Relaxed structures from a DFT study of Nb on La's site in La2O3 (P-3m1)

They can include metastable forms and reference structures, such as a clean host or a free molecule. Learned potentials proposed many of the starting structures, and made any amorphous part.

A periodic cell (La23NbO36), relaxed in r2SCAN:
60
Lattice="7.8705 0 -6.1266 -3.9353 6.8161 -6.1266 3.9353 6.8161 6.1266" pbc="T T T"
O 3.94 9.082 -8.528
O 1.873 5.701 -8.359
O 5.957 5.68 -8.349
La 3.921 4.6 -7.703
La 5.883 7.916 -7.611
La 1.983 7.952 -7.638
O 5.614 3.578 -6.297
O 7.823 6.849 -6.17
O 3.896 6.913 -6.246
O 2.01 10.117 -6.153
O 5.805 10.163 -6.162
O 1.959 3.442 -6.102
O 0.03 6.878 -6.102
O 7.899 0.28 -5.808
La 3.912 2.355 -4.673
La -1.958 5.632 -4.594
La 5.954 5.623 -4.604
La 1.937 5.688 -4.585
La 7.844 9.027 -4.621
La 0.033 9.128 -4.641
La 3.913 9.088 -4.61
La 5.847 12.47 -4.621
Nb 7.885 1.559 -4.308
O 5.976 1.229 -4.077
O 7.838 11.312 -4.072
O 3.918 4.6 -3.955
O 5.867 7.914 -3.969
O -2.011 8.025 -4.023
O -0.003 4.533 -3.937
O 7.944 4.713 -3.935
O 1.966 7.95 -3.921
O 3.886 11.371 -3.94
O 3.992 2.264 -2.26
O -0.028 9.085 -2.168
O 7.829 9.09 -2.205
O 0 2.282 -2.15
O 1.928 5.69 -2.145
O 5.952 5.68 -2.139
O 3.926 9.1 -2.144
O 1.932 12.578 -2.065
O 9.933 5.741 -2.031
La 7.917 4.55 -1.582
La 2.025 1.256 -1.474
La 3.946 4.548 -1.524
La 1.951 7.94 -1.501
La 5.884 7.949 -1.525
La 9.805 8.062 -1.474
La 0.033 11.299 -1.495
La 3.905 11.371 -1.495
La -0.007 4.519 -1.413
O 2.309 3.491 -0.121
O 3.974 6.835 0.037
O 7.874 6.852 0.049
O 1.961 10.238 -0.014
La 5.912 5.755 1.538
La 3.936 9.088 1.524
La 2.025 5.664 1.55
O 4.001 4.553 2.236
O 1.961 7.954 2.187
O 5.91 7.997 2.188
